Simulation summary

Task: estimate the DFT (PBEsol) result for PtS-type platinum(II) oxide.
Answer: volume 13 Å³ per atom
In the lab, PtO (P42/mmc) shows a volume of 12.34 Å³/atom (diffraction).

Q: What does DFT (PBEsol) give for tetragonal NiCu2 (#139) (remark: doubtful)?
A: The density of states within about 0.2 eV of the Fermi level is 0.640 states/eV per atom.

Task: estimate the rev-vdW-DF2 result for W2S3Te (P3m1) (-0.5% uniaxial strain along [1-100]).
Answer: mean transverse strain 0.089 %

Q: What does DFT (PBEsol) give for tetragonal MgZnO2 (#123) (+1.5% biaxial strain in the (001) plane) (remark: without LO-TO splitting)?
A: The top optical phonon is 517 cm⁻¹.

Q: What does revPBE give for B2 CuPd (Pm-3m) (+1% biaxial strain in the (001) plane)?
A: The mean Fermi velocity is 3.702 10⁵ m/s and the energy relative to the unstrained cell is 0.554 meV/atom.

Q: What does PBE+rVV10L give for cubic Mn3RhN (#221) (at 3 GPa)?
A: The volume is 10 Å³ per atom.

Q: What does SevenNet-l3i5 (machine-learned potential) give for B2 MnV?
A: The volume is 12 Å³ per atom.
As measured, it has a volume of 12.19 Å³/atom (diffraction).

Q: What does rev-vdW-DF2 give for h-boron nitride (#194) (+1% biaxial strain in the (0001) plane)?
A: The mean electron mass is 0.52 electron masses.

Q: What does rigid-ion Morse (force field) give for Cu2O (Pn-3m) (+3% uniaxial strain along [111], other dimensions held)?
A: The lowest optical phonon at the zone centre (negative if imaginary) is 46.39 cm⁻¹.

Q: What does EAM (force field) give for orthorhombic Co3Pd3Ni2 (#25)?
A: The volume is 13 Å³ per atom.

Task: estimate the PET-OMAD-S (machine-learned potential) result for trigonal Y3Si2I (#164).
Answer: volume 26 Å³ per atom

Q: What does DFT (PBEsol) give for Sn5Zn2O7 (C2/m)?
A: The mean distance from the Sn site to its 6 nearest neighbours is 2.511 Å.

Q: What does DFT (PBEsol) give for GeSiO4 (Cmmm) (+2.4% uniaxial strain along [100])?
A: The static permittivity is 14.

Task: estimate the MACE-MPA-0 (machine-learned potential) result for rhombohedral Na2NbBiO6 (#148).
Answer: shear modulus (Hill average) 49.24 GPa, Young's modulus (Hill average) 129.6 GPa, elastic constant C11 216.4 GPa, elastic constant C12 74.51 GPa, elastic constant C13 77.41 GPa and elastic constant C33 173.4 GPa

Q: What does rev-vdW-DF2+U give for cubic perovskite potassium manganese fluoride (#221) (spins alternating (111) planes)?
A: The net moment is 0.0 μB per atom.

Q: What does DFT (PBE) give for cubic Al4AsN3 (#215)?
A: The bulk modulus is 140 GPa.

Task: estimate the PET-OMat-S (machine-learned potential) result for MoW (P4/mmm).
Answer: volume 16 Å³ per atom

Task: estimate the mBJ result for tetragonal HfZrSiGeO8 (#119).
Answer: hole mass (harmonic mean over directions) 3.247 m_e

Task: estimate the DFT (PBEsol) result for Zr3N4 (I-43d).
Answer: volume 16 Å³ per atom

Task: estimate the DFT (PBEsol) result for AlH3 (R-3c) (-0.75% biaxial strain in the (10-10) plane).
Answer: lattice constant c 11.68 Å, density 1.583 g/cm³, mean distance to the nearest neighbour 1.720 Å, shortest distance from Al to its first shell of neighbours 1.719 Å, longest distance from Al to its first shell of neighbours 1.723 Å and strain normal to the (10-10) plane 0.153 %
In experiments on unstrained AlH3 (hexagonal, R-3c), c = 11.81 Å. In experiments on unstrained AlH3 (α, R-3c), the density is 1.477 g/cm³.

Q: What does DFT-LDA give for tetragonal titanium oxyfluoride (TiOF2) (#123) (at 1.5 GPa)?
A: The change in volume is -0.953 %.

Task: estimate the DFT-LDA result for orthorhombic FeCoB (#46) (-0.75% biaxial strain in the (001) plane).
Answer: longest distance from Co to its first shell of neighbours 2.620 Å and strain normal to the (001) plane 0.688 %

Q: What does r²SCAN+SOC give for hexagonal Ti2Al3C4 (#194)?
A: The density of states within about 0.4 eV of the Fermi level is 0.154 states/eV per atom.

Task: estimate the SevenNet-0 (machine-learned potential) result for orthorhombic LiZnF3 (#62).
Answer: bulk modulus 73 GPa